DFT results

orthorhombic PbZr3C2Ge2 [Cmm2]; DFT-PBEsol (remark: doubtful: it includes the strain energy of another functional's geometry); energy of formation: 0.18 eV per atom
Li2MnF5 [C2/c]; PBE+U; lattice constant a: 10.15 Å; lattice constant b: 5.007 Å; lattice constant c: 7.521 Å; β of the conventional cell: 111.9 ° [experiment: a = 10.016, b = 4.948, c = 7.408 Å (on the paper's own axes)]
ThCo2Ge2 [P4/nmm]; SevenNet-0 (machine-learned potential) (remark: without LO-TO splitting); top optical phonon: 226 cm⁻¹
cubic Ti4Co7Si6 [Im-3m]; DFT-PBEsol; energy of formation: -0.82 eV per atom
rhombohedral lithium hexafluoroaurate (LiAuF6) [R-3], (0001) biaxial strain, ε = -1.6%; SevenNet-0 (machine-learned potential); lowest optical phonon at the zone centre (negative if imaginary): 91.43 cm⁻¹
tetragonal KCu4S3 [P4/mmm]; SCAN; volume: 17.1 Å³ per atom
hexagonal silica (SiO2) [P6222], ε_[0001] = +1%, uniaxial; PBE+D3; mean electron mass: 0.53 electron masses [experiment: SiO2 (amorphous): electron mass 0.5 m_e (film, tunnelling effective mass, thermally grown thin oxide, Fowler-Nordheim tunnelling)]
hexagonal Sb2TlP3 [P-6m2]; MACE-MPA-0 (machine-learned potential); elastic constant C11: 38.95 GPa; elastic constant C12: 53.68 GPa; elastic constant C13: 12.62 GPa; elastic constant C33: 79.05 GPa; elastic constant C44: 2.41 GPa
hexagonal VMoN2 [P63/mmc], (0001) biaxial strain, ε = -0.8%; MACE-MPA-0 (machine-learned potential); energy relative to the unstrained cell: 2.697 meV/atom; mean in-plane stress, positive in tension: -5.867 GPa
monoclinic Ga2PAs [Pm]; PET-OMat-S (machine-learned potential); lowest optical phonon at the zone centre (negative if imaginary): 55.55 cm⁻¹
VReSe4 [P-6m2]; PBE+D3(BJ); density of states within about 0.2 eV of the Fermi level: 0.775 states/eV per atom; spin polarisation near the Fermi level: -3.19 %; largest spin moment on one atom: 0.471 μB
cubic nickel disilicide (NiSi2) [Fm-3m]; PW91; volume: 13.5 Å³ per atom [experiment: volume 13.17 Å³/atom (diffraction)]